HSE06@PBE run on PbMgSe2 in P3m1 finished: calculated direct gap Eg,dir = 2.002 eV
LDA run on TaVN2 in P-6m2, at 6 GPa finished: N(E) within ~0.2 eV of EF = 0.105 states/eV per atom
MACE-MPA-0 (machine-learned potential) run on TaTiSiGe in Pmmm, ε_biax = -2% in the (001) plane finished: volume per atom = 15.7 Å³/atom
SevenNet-l3i5 (machine-learned potential) run on NiCoFe2 in Pmma finished: formation energy = -0.09 eV/atom
LDA (VWN) run on Ge3HfO8 in Immm, +1.5% uniaxial strain along [010] finished: calculated band gap = 1.48 eV
rVV10 run on NbScGe2F6 in Amm2 finished: crystallographic density Dx = 4.370 g/cc, mean nearest-neighbour (NN) spacing = 2.173 Å, length of lattice vector a = 6.481 Å, lattice parameter b = 2.908 Å, cell length c = 16.02 Å, mean distance between the germanium site and the 2 closest atoms = 2.472 Å
PBE+D3(BJ) run on Li2O in Fm-3m, +2% biaxial strain in the (111) plane (remark: without LO-TO splitting) finished: highest-frequency Γ mode without LO–TO splitting = 547 cm⁻¹; vs measured: unstrained Li2O (antifluorite, Fm-3m): highest zone-centre phonon = 520 cm⁻¹ (powder, Raman spectroscopy)
CHGNet 0.3.0 (machine-learned potential) run on MoWO6 in Amm2, ε_biax = -1% in the (001) plane (remark: without LO-TO splitting) finished: highest-frequency Γ mode without LO–TO splitting = 917 cm⁻¹
r2SCAN0 run on AlScBN3 in P3m1 finished: calculated band gap = 4.79 eV
PBE run on AuGa2 in Fm-3m finished: C44 = 17.39 GPa, ν (Hill average) = 0.398, polycrystalline longitudinal elastic wave velocity vl = 2.957 km/s, transverse wave speed cT in a polycrystalline solid = 1.217 km/s, Debye temperature from elastic constants = 150.1 K; vs measured: Debye temperature = 140 K (from 197Au recoil-free fraction, Mössbauer recoil-free fraction)
LDA run on GeCdSeTe in P-6m2, on the lattice of GeZnSeTe finished: N(E) within ~0.2 eV of EF = 0.582 states/eV per atom
PBEsol run on BiHgAgS3 in Cc finished: CBM effective mass = 0.41 m0